DFT results

formula & space group & theory & remark & result & measured \\
\hline
C14H10O6U & C2/m, monoclinic & r2SCAN+rVV10 & - & mean atomic volume 11 Å3/atom & volume 11.34 Å³/atom (296 K, diffraction) \\
CsKFe2Cl8 & C2/m, monoclinic & r2SCAN+U+rVV10 & - & size of the K NMR quadrupolar coupling CQ 2.53 MHz; K NQR frequency ν_NQR (highest line) 1.29 MHz; Vzz(Fe) -1.65 ×10²¹ V/m²; Fe quadrupolar asymmetry parameter ηQ 0.45 & - \\
ZrNi9Al2 & P4/mmm, tetragonal & r2SCAN meta-GGA & - & average atomic basin volume of zirconium from Bader analysis 11.8 Å^3; average atomic basin volume of nickel from Bader analysis 13.0 Å^3; average atomic basin volume of aluminum from Bader analysis 5.2 Å^3 & - \\
Ag6Au5 & C2/m & r2SCAN meta-GGA & - & CIELAB lightness L* 89; CIELAB a* 0.00; b* value 21; CIELAB chroma 21 & - \\
PrCdAsO & P4/nmm & r2SCAN meta-GGA & 4f levels left out & calculated band-gap energy 1.5 eV & - \\
Fe7Ir & P4/mmm & r2SCAN meta-GGA & - & absolute value of the spin moment μS at the Ir site (SOC included) 0.71 μ_B; net spin moment with SOC 19.77 μB per formula unit & - \\
SrAlSb2 & C2/c, monoclinic & r2SCAN+rVV10 shifted to the HSE06 gap & - & calculated E_onset − Eg 0.16 eV; threshold energy for direct absorption of 10 per micrometer 1.82 eV; direct contribution to the absorption coefficient at 589 nm 15 per μm; η_max of an ideal 0.5 μm thick solar cell (direct transitions only) 25.0 % & - \\
YZrAs & I4/mmm & r2SCAN meta-GGA & - & slope of ln(magnetic moment) vs. ln(volume) 5.21; modulus of hydrostatic compression 92.0 GPa & - \\
Cu6GaSn & Pmm2, orthorhombic & r2SCAN meta-GGA & - & NN Cu–Cu separation 2.54 Å; shortest Cu–Ga bond length 2.59 Å; shortest Cu–Sn bond length 2.67 Å & - \\
La8CuSi2 & C2/m & r2SCAN meta-GGA & - & ħω_p (intraband, unscreened) 2.14 eV; lowest principal unscreened plasma frequency 1.65 eV; lowest plasmon excitation energy 11.62 eV; quasi-static Q_LSPR (−ε1/ε2) at 633 nm 0.30; solar-weighted absorptance of an optically thick sample 37 %; luminous transmittance T_lum for a 10 nm thin film 23 % & - \\
C9H4Br3N & P21/c, monoclinic & r2SCAN+rVV10 & - & distance to the convex hull 302 meV/atom; crystal binding energy relative to isolated atoms 5.09 eV atom⁻¹; ρ_calc 2.63 g/cm^3 & - \\
Ta6RhPt & Pm-3 & r2SCAN meta-GGA & - & average Bader charge of Ta 0.67 e; average Bader charge of Rh -1.80 e; average Bader charge of Pt -2.20 e & - \\